Simulation summary

Task: estimate the PW91 result for zincblende Si0.5Ge0.5.
Answer: B0 74 GPa

Task: estimate the r²SCAN result for NbSi3C4 in P3m1.
Answer: D(E) averaged from about 0.4 eV below to about 0.4 eV above EF 0.144 states/eV per atom

Q: What does PBE give for A15 V3Ga?
A: The volume is 13.7 A^3/atom.

Q: What does SCAN give for NaAgNb2O6 in R3?
A: The calculated band gap Eg is 2.50 eV.

Task: estimate the MS2 result for ZrS in P4/nmm (+2% (100) biaxial strain).
Answer: D(E) averaged from about 0.2 eV below to about 0.2 eV above EF 0.629 states/eV per atom, avg. Fermi velocity vF 4.742 10⁵ m/s, elastic strain energy 5.595 meV per atom and average in-plane stress (tensile positive) 2.481 GPa

Measurements on Cd0.75Hg0.25Te (alloy, F-43m) find an optical gap of 1.15 eV (film, electrodeposited as x = 0.72, annealed at 300 C with Hg loss, optical absorption).
Q: What does SCAN give for ordered Cd0.75Hg0.25Te in P-43m (at p = 4 GPa)?
A: The calculated lowest direct band-gap energy E_dir is 0.645 eV.

Experiment gives unstrained NaFeO2 (Pna21) a volume of 13.60 Å³/atom (diffraction).
Task: estimate the PET-OMat-S (machine-learned potential) result for NaFeO2 in C2/m (-1.5% (001) biaxial strain).
Answer: volume 10.7 A^3/atom

Q: What does rev-vdW-DF2 give for GeSn3O8 in Cmmm?
A: The calculated band gap Eg is 0.35 eV.

Task: estimate the PET-OMat-S (machine-learned potential) result for CrHf4NbN6 in P-3m1.
Answer: formation energy -1.45 eV per atom

Experiment gives LaSi2 (I41/amd) a formation enthalpy of -44.4 kcal/mol (298 K).
Q: What does MACE-MPA-0 (machine-learned potential) give for LaSi2 in P4132?
A: The formation energy is -0.47 eV per atom.

Task: estimate the GLLB-SC result for Ba2ZrTiO6 in P4/mmm (-2% uniaxial strain along [001]).
Answer: me* 0.82 m0

Q: What does MACE-MPA-0 (machine-learned potential) give for YCu2GaO4 in P-3m1?
A: The Voigt–Reuss–Hill shear modulus is 29.75 GPa, the isotropic Young's modulus in the Voigt–Reuss–Hill (VRH) scheme is 82.28 GPa, the elastic constant C11 is 142.4 GPa, the elastic constant C12 is 85.41 GPa, the elastic constant C13 is 85.82 GPa and the elastic constant C33 is 312.8 GPa.